Crystal; Symmetry; Case; Method; Result; expt.
4H-silver; P6₃/mmc; initial space group P63/mmc; r²SCAN; "density of states within about 0.2 eV of the Fermi energy 0.264 states/eV per atom; Voigt–Reuss–Hill shear modulus 30.56 GPa; Hill-averaged Young's modulus 83.52 GPa; energy relative to the face-centred cubic (fcc) structure 3.62 meV/atom; isotropic Poisson ratio (VRH) 0.367; isotropic aggregate V_P 3.746 km s⁻¹"; "Ag (Fm-3m): shear modulus 30.3 GPa (293 K, isotropic aggregate), Young's modulus 83 GPa (bulk reference value), longitudinal speed of sound 3600 m/s (typical value); Ag (phase not stated): Poisson's ratio 0.37 (drawn, annealed)"
Sr₂CuO₂Br₂; I4/mmm; under uniaxial strain of +2.25% in the [001] direction; PBE+D3(BJ); "density of states within about 0.2 eV of the Fermi energy 0.125 states/eV per atom; total energy per atom referenced to zero strain 0.289 meV/atom"; -
ZrBrCl; P4/nmm; -; GGA-PBE; ΔH_f -0.87 eV/atom; -
AlCu; P6₃/mmc; -; GGA-PBE; bulk resistivity × MFP, c direction 6.914 10⁻¹⁶ Ω m²; -
InAl2GaPAs3; Pm; +1% biaxial strain in the (001) plane; MS2; calculated minimum direct energy gap 1.501 eV; -
Ag₃Ga₃Se₅Te; Cm; -; PBE+D3(BJ); "mass density 5.973 g/cc; average nearest-neighbor distance 2.465 Å; lattice constant a 15.09 Å; lattice parameter b 4.061 Å; unit cell dimension c 10.11 Å; conventional unit cell angle β 108.8 degrees"; -
Sc₂AlN₃; P-3m1; -; GGA-PBE; V/N 10.5 Å³ per atom; -
tetragonal CsPb₂Cl₅; -; -; PBE0; calculated minimum direct energy gap 5.700 eV; -
ordered Sn₀.₅Si₀.₅O₂; C2; under uniaxial strain of +1% in the [001] direction; MACE-MPA-0 (machine-learned potential); V/N 18.9 Å³ per atom; -
HfMoTe₄; P-6m2; -; rev-vdW-DF2; "mass density 7.910 g/cc; average nearest-neighbor distance 2.813 Å; lattice constant a 3.691 Å; avg. NN distance at the Hf site (6 neighbors) 2.864 Å"; -
ordered Si₀.₅Sn₀.₅; P6₃/mmc; -; GGA-PBEsol; ΔH_f 0.32 eV/atom; -
NbSi₃C₂Ge₂; P3m1; -; rev-vdW-DF2; V/N 15.0 Å³ per atom; -
zincblende germanium carbide; -; under uniaxial strain of +3.6% in the [111] direction; r²SCAN; static dielectric constant ε_0 10.9; -
silicon carbide (SiC); P3m1; -; rev-vdW-DF2; "lattice constant a 2.779 Å; unit cell dimension c 19.28 Å; mass density 3.099 g/cc; average nearest-neighbor distance 1.806 Å; shortest Si–X distance (X any atom) 1.765 Å"; SiC (α (mainly 6H), P63mc): density 3216 kg/m³ (ceramic, hot-pressed, Al-based sintering aid)
In₃GaSe₃S; P3m1; -; PET-OMat-S+D3(BJ) (machine-learned potential); "Voigt–Reuss–Hill shear modulus 16.49 GPa; Hill-averaged Young's modulus 41.81 GPa; C11 75.08 GPa; C12 25.17 GPa; C13 12.58 GPa; C33 38.62 GPa"; -
CdHgAsF; P-6m2; -; PBE+D3(BJ); "density of states within about 0.2 eV of the Fermi energy 0.161 states/eV per atom; ⟨v_F⟩ 5.867 10⁵ m/s"; -
CaH2O2; -; sheet; r²SCAN; hole eff. mass (directional harmonic avg.) 1.352 m_0; -
thallium gallium disulfide (TlGaS₂); -; ultrathin sheet; r²SCAN; calculated minimum direct energy gap 1.531 eV; -
ordered SnS₀.₅Se₁.₅; P-3m1; under uniaxial strain of -1% in the [1-100] direction; PBE+D3(BJ); average strain perpendicular to the loading direction 0.310 %; -
Ce₂BaSnO₆; R3; -; r2SCANh; calculated minimum direct energy gap 2.490 eV; -
W₂MoCo; Fm-3m; under uniaxial strain of -0.8% in the [111] direction; SevenNet-0 (machine-learned potential); "total energy per atom referenced to zero strain 0.320 meV/atom; longitudinal stress in uniaxial tension (+) or compression (−) -0.875 GPa"; -
WMoN2; P3m1; +1% biaxial strain in the (0001) plane; vdW-DF-cx; density of states within about 0.2 eV of the Fermi energy 0.337 states/eV per atom; -
BiScO3; Pm-3m; -; GGA-PBE; V/N 13.5 Å³ per atom; BiScO3 (C2): volume 13.73 Å³/atom (diffraction)
AuPSn2O6; Pmm2; -; PET-MAD-S 1.6 (machine-learned potential); V/N 13.5 Å³ per atom; -